compound; symmetry; functional; atomic volume [Å^3/atom]; measured
Mg5Ru; No. 12; r2SCAN; 19.3; -
Ba2Mg4GaSi3; P-4m2; r2SCAN; 24.6; -
SrPtP; No. 26; r2SCAN; 21.8; -
Yb2MgReO6; No. 14; r2SCAN; 11.4; -
Tl3Sc(AsO4)2; No. 164; r2SCAN; 16.2; -
Hf3InN; No. 63; r2SCAN; 17.7; -
Ca3Zr2NbN6; No. 12; r2SCAN; 12.8; -
Ta4Nb3Pt; No. 123; r2SCAN; 17.5; -
Sc4FeCu3; No. 123; r2SCAN; 16.8; -
KNa2P3O9; No. 2; r2SCAN; 13.3; volume 13.45 Å³/atom (diffraction)
Au4ZnGa; No. 36; r2SCAN; 17.4; -
C24H27N3O8SZn; P1; r2SCAN+rVV10; 9.1; -
Co2Rh9Zn; P4/mmm; r2SCAN; 13.4; -
Pd5Pt4In4; No. 87; r2SCAN; 16.4; -
Ti4MoGe3; No. 140; r2SCAN; 15.7; -
LaPdCuIn; No. 160; r2SCAN; 21.9; -
Cs6Au2I3Cl; No. 12; r2SCAN+rVV10; 49.9; -
Cs3Ag2BaCl9; No. 164; r2SCAN+rVV10; 30.8; -
Fe3Co3Ge2; Pmmm; r2SCAN; 11.6; -
C8H12BGaIN4S2; No. 12; r2SCAN+rVV10; 11.6; -
Mg2Ag5Al; Pbam; r2SCAN; 17.2; -
LaPtZn; No. 189; r2SCAN; 21.8; -
TmYO2(CN2); No. 156; r2SCAN; 13.5; -
MgHf2Co2Ir2Al; No. 115; r2SCAN; 15.1; -
HfTaAl6; No. 123; r2SCAN; 16.3; -
Ni2InS3; No. 164; r2SCAN; 16.9; -
Pd(O2)Cl2; No. 2; r2SCAN+rVV10; 20.4; -
Ag12GaAl6; No. 148; r2SCAN; 16.5; -
NbRhCu4; No. 216; r2SCAN; 12.7; -
Tl3U2PuSe6; C2/m; r2SCAN+rVV10; 29.9; -
K2NpPuS4; No. 10; r2SCAN+rVV10; 26.9; -
NiIr3; No. 44; r2SCAN; 13.6; -